Simulation summary

compound  space group  case  functional  remark  result  lab value
bcc iron  No. 229  (111) slab, 6.6 Å thick film  DFT (PBEsol)  -  magnetic moment per atom 2.59 Bohr magnetons per atom  -
HInO2  No. 31  (100) slab, 6.6 Å thick film  revPBE  -  electron affinity (EA) 4.62 eV  -
ordered MoSe1.5Te0.5  No. 8  sheet, 2 layers thick  GLLB-SC  -  calculated smallest valence-to-conduction band gap at the same k-point 1.405 eV  MoSe1.5Te0.5 (alloy, P63/mmc): optical gap = 1.42 eV (1 layer, photoluminescence peak)
TaNb2HfC3  No. 160  -  r2SCAN+SOC  -  DOS within ~0.4 eV of EF 0.417 states/eV per atom  -
Ti  P6/mmm  Sc substituting for Ti (11-fold site), 5.56% Sc  DFT (r2SCAN)  -  DOS within ~0.4 eV of EF 1.017 states/eV per atom  -
ScGe  Cmcm  (001) surface, 16.8 Å film  DFT (PBE)  doubtful: it includes the strain energy of another functional's geometry  surface energy per unit area 1.13 J m-2  -
Au3In  No. 59  substitutional Sn impurity at the In site, 12.5% Sn substitution  DFT (PBEsol)  -  DOS within ~0.4 eV of EF 0.292 states/eV per atom  -
Li4SrP2  No. 166  (10-10) slab, 3.7 Å thick film  DFT (PBEsol)  -  surface energy per unit area 0.88 J m-2  -